Computed values

SnPbGe2P2As2 (No. 8) was studied in DFT-PBE (remark: doubtful: it includes the strain energy of another functional's geometry), where its enthalpy of formation equals 0.1 eV atom⁻¹.
Within DFT-PBE, ordered ZrGa1.5Al1.5 (No. 115) is found to have a DOS near E_F (about ±0.2 eV) of 0.467 states/eV per atom.
Within DFT-r2SCAN, pyrite-type platinum diphosphide (+1.5% (001) biaxial strain) is found to have an average electron effective mass of 0.21 m_0.
Within PBE+D3(BJ), MgGeN2 (P3m1) (-2.25% biaxial strain in the (0001) plane, other dimensions held) is found to have a calculated minimum direct band gap of 0.466 eV. When MgGeN2 (Pna21) is measured, the band gap is 4.28 eV (film, optical transmittance).
Within DFT-PBEsol, HfZr2TiN4 (No. 10) (+1.2% (001) biaxial strain) is found to have a V/N of 11 A^3/atom.
Within DFT-PBE, YAlO3 (I4/mcm) (remark: doubtful) is found to have a directional harmonic mean hole mass ⟨1/m_h*⟩⁻¹ of 2.056 m_0.
PtPdSi (F-43m) (on the lattice of PtNiSi) was studied in DFT-r2SCAN, where its calculated band gap equals 0.0 eV.
Within DFT-PBEsol, ordered Mg0.75Zn0.25O (No. 12) (-2.4% (001) biaxial strain) is found to have an average electron effective mass of 0.33 m_0.
A freestanding sheet of ZrTiSb2Br2 was studied in DFT-PBE, where its mean NN distance equals 2.723 Å, its height difference Δz between the highest and lowest atoms equals 4.045 Å, its a equals 3.316 Å, its length of lattice vector b equals 6.808 Å and its average distance from the Sb site to its 3 nearest neighbors equals 2.926 Å.
CoAl (cobalt monoaluminide) (No. 166) was studied in DFT-PBEsol, where its a equals 2.682 Å, its length of lattice vector c equals 11.50 Å, its density equals 5.971 g/cm3, its mean NN distance equals 2.465 Å, its minimum distance from Al to its nearest neighbors equals 2.465 Å and its maximum distance from Al to its first-shell neighbors equals 2.682 Å. Measurements on CoAl (Pm-3m) find a density of 6.04 g/cm³.
Within DFT (LDA), Hf2WTiO8 (C2/m) (remark: doubtful) is found to have a DOS near E_F (about ±0.4 eV) of 0.529 states/eV per atom.
LiZnN (lithium zinc nitride) (No. 14) was studied in DFT-r2SCAN, where its calculated band gap equals 0.6 eV. Experiment gives LiZnN (F-43m) a band gap of 1.91 eV (at an unstated temperature).
Within DFT-PBEsol, ordered Mg0.5Zn0.5O (No. 156) (+3% [11-20] uniaxial strain, lateral dimensions fixed) (remark: without LO-TO splitting) is found to have a maximum zone-center phonon frequency (no LO-TO splitting) of 508 1/cm.
ZrS2 (zirconium disulphide) (No. 137) was studied in DFT-PBE (remark: without LO-TO splitting), where its maximum zone-center phonon frequency (no LO-TO splitting) equals 361 1/cm. In experiments on ZrS2 (1T trigonal (phase I), P-3m1), the highest zone-centre phonon is 332.7 cm⁻¹ (powder, Raman scattering).
Within DFT-PBE, 1T-vanadium(IV) telluride is found to have a net magnetic moment μ of 0.2 μ_B/atom.
MgCo2O3 (No. 156) was studied in BLYP, where its maximum local spin moment equals 2.399 μ_B.
Within DFT-PBEsol, ordered AlAs0.8Sb0.2 (No. 160) (-0.8% uniaxial strain parallel to [0001]) is found to have an average strain perpendicular to the loading direction of 0.177 %.
Within LAK, RuTiCN (No. 186) (remark: doubtful: it includes the strain energy of another functional's geometry) is found to have an enthalpy of formation of -0.4 eV atom⁻¹.
Within DFT (LDA), a sheet of In2SeS is found to have a frequency of the lowest Γ-point optical mode (negative values denote imaginary frequencies) of 39.89 1/cm.
Within HSEsol, GeZnSSe (No. 187) (remark: doubtful: the step to a band edge, which was taken from another method's bands, may not hold here) is found to have a calculated band gap of 0.6 eV.
Within DFT-PBE, ZrCrCSi (No. 160) (under an applied pressure of 6 GPa) is found to have a V/N of 13 A^3/atom.
Within DFT (LDA), cubic hafnium(IV) oxide (No. 225) is found to have an average electron effective mass of 0.78 m_0.
Within PET-OMat-S (machine-learned potential), ordered HgS0.5Te0.5 (No. 156) (+0.5% (0001) biaxial strain) is found to have a V/N of 32 A^3/atom.
A freestanding sheet of CrI2 (chromous iodide) was studied in DFT-PBE, where its a equals 3.946 Å, its length of lattice vector b equals 7.855 Å, its mean NN distance equals 2.744 Å and its height difference Δz between the highest and lowest atoms equals 3.264 Å.
Tl6VNbO8 (No. 38) was studied in DFT-PBE, where its a equals 11.13 Å, its length of lattice vector b equals 8.444 Å, its length of lattice vector c equals 7.440 Å, its density equals 7.118 g/cm3, its mean NN distance equals 2.093 Å and its minimum distance from Tl to its nearest neighbors equals 2.486 Å.
PbSn4Se5 (No. 139) (+0.8% (001) biaxial strain) was studied in DFT-PBEsol, where its strain perpendicular to the (001) plane equals -0.129 %.
HfTiNbN3 (No. 156) was studied in DFT-PBE, where its DOS near E_F (about ±0.2 eV) equals 0.411 states/eV per atom.
A freestanding sheet of Sb3GaSe4Te2 was studied in HSE06@PBE (remark: doubtful: the k-points may have missed a band edge, or a crossing of bands), where its calculated band gap equals 0.9 eV.
Within PBE+D3(BJ), MoTaS2Se2 (No. 187) is found to have a V/N of 19 A^3/atom.
Mg6S4TeSe (No. 143) (-1.2% (0001) biaxial strain) was studied in DFT-PBEsol, where its strain perpendicular to the (0001) plane equals 1.258 %.
Within DFT-PBEsol, Pb2AlTaO6 (No. 123) (remark: doubtful) is found to have an average electron effective mass of 0.41 m_0.
Within CHGNet 0.3.0 (machine-learned potential), AlBP2 (No. 6) (+0.5% uniaxial strain parallel to [001]) is found to have a V/N of 16 A^3/atom.